First-principles data

DFT (r2SCAN) predicts that CuAu3S2 (copper gold sulfide) (No. 12) has a formation energy of -0.05 eV/atom.
r²SCAN+U+rVV10 gives LiMnO2 (lithium manganese oxide) (No. 14) a formation energy of -2.18 eV/atom. Experiment gives LiMnO2 (Pmmn) a formation enthalpy of -839.4 kJ/mol (powder, 300 K).
DFT (r2SCAN) predicts that Rb2TiO3 (Cmcm) (no spin) has a formation energy of -2.60 eV/atom.
r²SCAN+rVV10 predicts that Tl2MgNiCl6 (thallium magnesium nickel chloride) (No. 123) has a formation energy of -1.49 eV/atom.
r²SCAN+rVV10 predicts that Ba2LaN2 (barium lanthanum nitride) (No. 194) has a formation energy of -1.00 eV/atom.
r²SCAN+rVV10 predicts that Cu3FeCl6 (copper iron chloride) (No. 148) has a formation energy of -0.83 eV/atom.
DFT (r2SCAN) predicts that Cu6Fe2SnS8 (copper iron tin sulfide) (No. 115) has a formation energy of -0.45 eV/atom.
r²SCAN+rVV10 predicts that NaVO2F2 (No. 109) has a formation energy of -2.73 eV/atom.